Calculated properties

At the rVV10 level, LiScCl4 (space group P2/m) (remark: doubtful) shows a hole mass (harmonic mean over directions) of 1.464 m_e.
According to r²SCAN, KNaHgTe$_2$ (space group I-4m2, #119) has a mean electron mass of 0.11 m_e.
At the MS2 level, ordered Cs$_{0.5}$K$_{0.5}$H (space group R3m, #160) (on the lattice of RbKH2) shows a calculated smallest direct gap of 3.235 eV.
At the MACE-MPA-0 (machine-learned potential) level, HfCu$_3$S$_4$ (space group P-43m, #215) shows a bulk modulus of 31 GPa.
According to r²SCAN, ordered MgSn$_{0.5}$Ge$_{0.5}$P$_2$ (space group I-4, #82) has a calculated band gap of 1.9 eV.
According to PBEsol, CdIrZn2 (space group I-4m2) (remark: without LO-TO splitting) has a top optical phonon of 201 cm-1.
According to LDA, Bi$_2$Te$_3$ (space group Pnma, #62) has a volume of 33 Å³/atom. Measurements on Bi2Te3 (R-3m) find a volume of 33.95 Å³/atom (diffraction).
According to r2SCAN+D3(BJ), ordered Mg$_{0.4}$Cd$_{0.2}$Zn$_{0.4}$Te (space group Imm2, #44) has a volume of 31 Å³/atom.